When In2AlP2As in No. 164 is calculated with LDA, the average volume per atom is 19 Å3/atom.
We ran MACE-MPA-0 (machine-learned potential) on Ba2SbTaO6 in No. 123 and found that its average volume per atom is 16 Å3/atom.
Experiment gives NbN (Fm-3m) a volume of 10.50 Å³/atom (diffraction). We ran PBEsol on NbN in I41md and found that its average volume per atom is 11 Å3/atom.
We ran LDA on GeAs2S2Te2 in Imm2 (at 4 GPa) and found that its average volume per atom is 22 Å3/atom.
We ran PET-OMAD-S (machine-learned potential) on Zn3PAs in No. 67 (at 16 GPa) and found that its average volume per atom is 16 Å3/atom.
In the lab, SiC (R3m) shows a volume of 10.33 Å³/atom (diffraction). When SiC in P3m1 is calculated with PET-OMAD-S (machine-learned potential), the average volume per atom is 11 Å3/atom.
When SnGe2S3 in P3m1 is calculated with PBEsol, the average volume per atom is 21 Å3/atom.
We ran r²SCAN on Pb2TiSnO6 in No. 25 ([100] axis strained uniaxially by +1%) and found that its average volume per atom is 13 Å3/atom.
In experiments on unstrained NaMnAs (P4/nmm), the volume is 20.87 Å³/atom (diffraction). We ran MACE-MPA-0+D3(BJ) (machine-learned potential) on NaMnAs in No. 129 (-2.4% (110) biaxial strain) (remark: doubtful: it relaxed to a cell whose proportions differ from the given one's by over 8%) and found that its average volume per atom is 17 Å3/atom.
We ran LDA on RbW2O6 in No. 227 (+1.6% (001) biaxial strain) and found that its average volume per atom is 15 Å3/atom.
When Pb3HfNb2O9 in No. 65 ([010] axis strained uniaxially by +1%) is calculated with PBE, the average volume per atom is 14 Å3/atom.
We ran PBE on Ag2LiScF6 in No. 225 (at 6 GPa) and found that its average volume per atom is 12 Å3/atom.